Computed values

| crystal | space group | system | observed | functional | remark | computed electronic band gap [eV] |
|---|---|---|---|---|---|---|
| ZnBeTe2 | Pmn2_1 | - | - | DD-r²SCANH with spin-orbit coupling | - | 2.72 |
| NaLiGa2Ge2Se8 | P-4 | - | - | HSE06 | - | 2.96 |
| TlLa7GaAl7O24 | R3 | - | - | r²SCANh | - | 2.80 |
| RbBi3O5 | P21/c | - | - | HSE06 | - | 4.01 |
| CaAl2SiC3 | P6_3mc | - | - | DD-r²SCANH | - | 1.81 |
| Ag15CuCd8Ge8Se32 | P-4 | - | - | HSEsol | - | 0.83 |
| Ta3B2 | P4/mbm | - | - | r²SCAN | - | 0.00 |
| Ti7Nb3MoB12C5 | R3m | - | - | r²SCAN | - | 0.00 |
| Ca4Y2WO8F4 | P-1 | - | - | HSE06 | - | 5.02 |
| LuZnBe(PO4)F4 | I-4m2 | - | - | HSE06 | - | 6.36 |
| Ti4Al2Bi | P4/nmm | - | - | PBEsol | - | 0.00 |
| Zn3Ni2F14 | R-3 | - | - | HSE06 | - | 2.55 |
| FeAl3Si2 | Pbcn | - | - | r²SCAN | - | 0.00 |
| TiTaGeSi3 | C2 | - | - | r²SCAN | - | 0.00 |
| Y6Ge17 | P-62m | - | - | r²SCAN | - | 0.00 |
| Mg3CdO4 | Pmn21 | - | - | r²SCANh | - | 3.59 |
| ordered Mg0.75Zn0.25O | I4/mmm | - | - | r²SCAN+rVV10 | - | 3.29 |
| CuSc3SiS7 | R-3 | - | - | HSE06 | - | 2.23 |
| SrCa2Ti2O7 | Cmc21 | - | - | HSE06 | - | 3.68 |
| BiZr7W16O64 | R3 | - | - | r²SCAN | - | 1.19 |
| CsCuSnSe3 | C2/c | - | - | r²SCAN+rVV10 | - | 0.17 |
| Ba6VMo5O24 | P-1 | - | - | r²SCAN+U | - | 0.65 |
| MgCdTe2 | I-42d | - | - | evGW0 | - | 3.07 |
| AgCuS | Cmcm | - | AgCuS (room-temperature orthorhombic (beta), Cmc21): band gap = 1.25 eV (powder, 300 K, diffuse reflectance) | HSE06 | - | 1.02 |
| CsZn4As3 | P4/mmm | - | - | G0W0 with spin-orbit coupling | - | 0.64 |
| Fr2Mo2O7 | P-1 | - | - | G0W0 with spin-orbit coupling | - | 7.05 |
| Ag2HgGeSe4 | I-4 | - | - | HSE06 | - | 0.81 |
| Nd2Cu2O5 | Pbam | - | - | HSE06 | 4f levels left out | 3.19 |
| V36Ga11BC12 | Pmm2 | NM calculation | - | r²SCAN | - | 0.00 |
| ordered In0.5Al0.5As | R3m | - | - | HSE06 with spin-orbit coupling | - | 1.26 |
| Mg4Zn2As2Te3 | P63/mmc | - | - | G0W0 with spin-orbit coupling | - | 1.46 |
| Be3CrO6 | P-42_1m | - | - | HSE06 | - | 4.06 |